First-principles data

HSE06@PBE run on low quartz (O2Si), (0001) surface, thickness t = 9.1 Å finished: ionization potential (IP) = 9.73 eV; vs experiment: O2Si (amorphous): ionisation energy 9.4 eV
LDA run on AlN2Sc (space group P3m1), (11-20) surface, thickness t = 5.0 Å finished: theoretical min. direct gap = 1.758 eV
PBE+D3(BJ) run on Al2CaPbSi (space group P3m1), (11-20) surface, thickness t = 4.3 Å finished: ionization potential (IP) = 4.25 eV
r2SCAN+rVV10 run on CdCl2-type CoCl2 (space group R-3m), sheet, 3 layers finished: EA = 5.36 eV
PBEsol run on CoNiS2 (space group P-3m1), (10-10) surface, thickness t = 8.7 Å finished: average nearest-neighbour interatomic distance = 2.241 Å, distance between the top and bottom atomic planes of the slab = 7.571 Å, shortest nearest-neighbor distance = 2.185 Å
HSEsol run on beta-Cl4Th, (110) surface, thickness t = 11.9 Å finished: ionization potential (IP) = 9.13 eV
PBE run on K (space group Im-3m) finished: density of states within about 0.4 eV of the Fermi energy = 0.673 states/eV per atom, isotropic shear modulus μ (Hill approximation) = 2.83 GPa, polycrystalline Young's modulus (Hill) = 7.48 GPa, elastic stiffness c11 = 9.20 GPa, elastic stiffness c12 = 5.91 GPa, elastic stiffness c44 = 4.07 GPa; vs experiment: shear modulus 1.3 GPa (bcc), Young's modulus 3.52 GPa, C11 3.7 GPa (300 K), C12 3.15 GPa (single crystal), C44 1.9 GPa
r²SCAN run on IrNiCuAl3 (space group P4mm), (110) surface, 8.4 Å film (remark: doubtful: it includes the strain energy of another functional's geometry) finished: surface formation energy = 1.68 J m⁻²
LDA run on SSiZr (space group P4/nmm), (100) surface, thickness t = 8.8 Å finished: WF = 4.77 eV
MACE-MPA-0 (machine-learned potential) run on Ba2NbO6Ru (space group Fm-3m), Y substitutional on Ba (Y_Ba), 1/8 substitution (remark: doubtful) finished: energy of substitution = 0.06 eV
r²SCAN run on GePd3Pt3Si2 (space group Pm) finished: atomic volume = 14.6 A^3/atom
PBE run on AuSe (space group C2/m), (010) surface, thickness t = 7.5 Å (remark: doubtful: it includes the strain energy of another functional's geometry) finished: surface formation energy = 0.68 J m⁻²
AM05 run on wurtzite AlP, (10-10) surface, thickness t = 10.0 Å finished: ionization potential (IP) = 5.54 eV
PBEsol run on GeSi3 (space group P3m1), neutral Si vacancy (V_Si) (site 4 of 9), silicon-rich, 48 atoms/cell (remark: doubtful) finished: E_f = 2.40 eV
PBEsol run on L12 Au3Pt (space group Pm-3m) finished: density of states within about 0.2 eV of the Fermi energy = 0.472 states/eV per atom
PBE run on CN2Ta2W (space group Amm2) finished: lattice parameter along the a axis = 2.903 Å, b-axis lattice constant = 9.187 Å, unit-cell parameter c = 5.189 Å, crystal density = 14.06 g/cm³, average nearest-neighbour interatomic distance = 2.072 Å, average distance from W to its 3 nearest neighbors = 2.017 Å
optB88-vdW run on GaAlAs2 (space group P1), Se substituting for As (site 4 of 4), 1 in 16 (remark: doubtful: it includes the strain energy of another functional's geometry) finished: energy of substitution = 0.41 eV
r²SCAN run on Bi3Na (space group Pm-3m) finished: theoretical bandgap energy = 0.00 eV
PBEsol run on CN4Si2 (space group Aea2) finished: atomic volume = 13.4 A^3/atom
PBE run on Pd2Ni3 (space group C2/m), (001) surface, 5.5 Å film finished: surface formation energy = 1.81 J m⁻²
revPBE run on HgMgS4Zn2 (space group P3m1) finished: hole effective mass (harmonic mean over directions) = 0.478 mₑ
WC run on NaBaPdH3 (space group P63/mmc) finished: atomic volume = 15.7 A^3/atom
PBEsol run on tetragonal LaC2 (space group I4/mmm), (001) surface, 9.8 Å film finished: surface formation energy = 0.93 J m⁻²
LAK run on zinc-blende CdTe, Hg substitutional on Cd (Hg_Cd), 1/16 substitution (remark: doubtful: it includes the strain energy of another functional's geometry) finished: energy of substitution = 1.22 eV